First-principles data

Ti$_4$CN (space group Cmmm, no. 65) / DFT (PBEsol) / density of states within about 0.4 eV of the Fermi level: 0.574 states/eV per atom
La$_2$Al$_2$I (space group P6$_3$/mmc, no. 194), neutral lanthanum-on-aluminum antisite defect (LaAl), cell size N$_{atoms}$ = 30 / DFT (PBE) / density of states within about 0.4 eV of the Fermi level: 0.482 states/eV per atom
Ga2PSb (space group P3m1), (11-20) surface, 4.1 Å film / DFT (PBEsol) / electron affinity: 3.85 eV
Li$_4$C$_2$PN$_3$ (space group Amm2, no. 38) / MACE-MPA-0 (machine-learned potential) / formation energy: -0.50 eV/atom
1T-TiSe$_2$ (space group P$\bar{3}$m1, no. 164), neutral titanium vacancy defect (VTi), cell size N$_{atoms}$ = 27 / PBE+D3(BJ) / mean outward shift of the defect site's first shell of neighbours: 0.004 Å / largest shift of a host atom: 0.039 Å
BiSbSTe$_2$ (space group R3m, no. 160) / r2SCAN+D3(BJ) (remark: doubtful: it includes the strain energy of another functional's geometry) / formation energy: -0.21 eV/atom
3R-WS2 (space group R3m), sheet, 1 layer / LDA (VWN) / computed band gap: 1.91 eV; vs measured: WS2 (R3m): optical gap = 2.0 eV (nanostructure, 1 layer, 295 K, photoluminescence)
B2 NiMn (space group Pm$\bar{3}$m, no. 221), (110) face, 10.1 Å thick layer / DFT (PBEsol) / density of states within about 0.2 eV of the Fermi level: 0.617 states/eV per atom / spin polarisation near the Fermi level: -27.02 % / largest spin moment on one atom: 3.671 μB
tetrataenite (NiFe), (101) face, 10.3 Å thick layer / EAM (force field) / surface energy: 1.76 J/m2
AuAlGa (space group F-43m), (110) surface, 8.5 Å film / PBEsol+D3(BJ) / work function: 4.69 eV
Y$_2$LuScO$_6$ (space group R3, no. 146) / hybrid DFT (HSE06) / computed band gap: 6.24 eV
TiTa$_2$AlC$_2$ (space group P3m1, no. 156) / DFT (PBEsol) / density of states within about 0.4 eV of the Fermi level: 0.332 states/eV per atom